r²SCAN+U+rVV10 run on PbFeO(BO3) (Pnma) finished: V/N = 12.4 A^3/atom; vs measured: volume 12.39 Å³/atom (293 K, diffraction)
r²SCAN run on Ca3CTe (#127) finished: mass per unit volume = 3.43 g/cm^3, energy relative to competing phases = 163 meV per atom, cohesion energy = 3.93 eV atom⁻¹, density of states at the Fermi energy = 0.10 per eV per atom
r²SCAN run on Nb2SiO5 (#2) finished: V/N = 11.9 A^3/atom
r²SCAN run on Hf2SiN4 (Fddd) finished: magnetization M = 0.00 Bohr magnetons per atom
r²SCAN run on Sr5Nb5O17 (#58) finished: magnetization M = 0.00 Bohr magnetons per atom
PBEsol+DMFT at 600 K with a fixed double counting run on Mn3BN (Cmcm), double counting: fixed, bands: pbesol, kelvin: 600 finished: smaller of the magnetic-ion shares of the valence and conduction band edge states in DMFT, taken as 0 when no gap exists or a wide band sets it = 0.00 %
HSE run on NiO (P63/mmc) finished: HSE06-calculated average altermagnetic (AM) splitting of opposite-spin bands = 0.016 eV
r²SCAN run on Hf5Co8Rh2In5 (I4/m) finished: maximum on-site magnetic moment = 1.42 μB, magnetisation μ0M = 0.00 T, magnitude of the spin polarisation of the Fermi-level density of states = 0.00 %, magnetic energy difference ΔE = E_other − EFM (lowest-energy other order) = -52 meV per magnetic atom
r²SCAN+rVV10 run on Hg2TeI2 (I-42d) finished: mass per unit volume = 6.66 g/cm^3, energy relative to competing phases = 125 meV per atom, cohesion energy = 1.56 eV atom⁻¹
r²SCAN linear response, Monte Carlo run on manganese arsenide (#194), transition: Curie finished: Curie temperature from linear response = 621 K; vs measured: MnAs (NiAs type, P63/mmc): Curie temperature 313 K
r²SCAN+U run on BaMnCrO6 (#26) finished: mass per unit volume = 4.45 g/cm^3, energy relative to competing phases = 37 meV per atom
HSE run on Zr6NS5O21F15 (#1) finished: calculated direct band gap = 3.44 eV, calculated fundamental gap including spin–orbit effects = 3.44 eV
r²SCAN+rVV10 run on Al2IrO6 (#162) finished: E_form = -1.95 eV atom⁻¹
r²SCAN+U run on paramontroseite vanadium dioxide finished: mass per unit volume = 4.27 g/cm^3, energy relative to competing phases = 55 meV per atom; vs measured: density 4 g/cm³ (paramontroseite, orthorhombic)
r²SCAN run on Os3IrB4 (#187) finished: compression modulus = 362 GPa
the RPA on formation and cohesion (on r²SCAN's orbitals) run on Ni6GeSb (#225) finished: RPA formation energy = -0.15 eV atom⁻¹, cohesive energy in the random-phase approximation = 4.17 eV atom⁻¹